DFT results

A (11-20)-oriented surface of rhombohedral Bi2AlGa (space group R3m, no. 160) (9.0 Å thick layer) was studied in HISS, where its computed band gap equals 1.01 eV. In the lab, bulk BeGeN2 (Pmc21) shows a band gap of 4.9 eV (powder, diffuse reflectance). The (100) surface of BeGeN2 (space group Pna21) (10.3 Å film) was studied in GGA-PBEsol, where its computed band gap equals 1.36 eV. A (100)-oriented surface of tetragonal Zn4Th (space group I4/mmm, no. 139) (6.3 Å thick layer) was studied in HSE, where its computed band gap equals 0.00 eV. Within HSE, a (11-20)-oriented surface of rhombohedral MoScO2 (space group R-3m, no. 166) (10.6 Å thick layer) is found to have a computed band gap of 0.00 eV.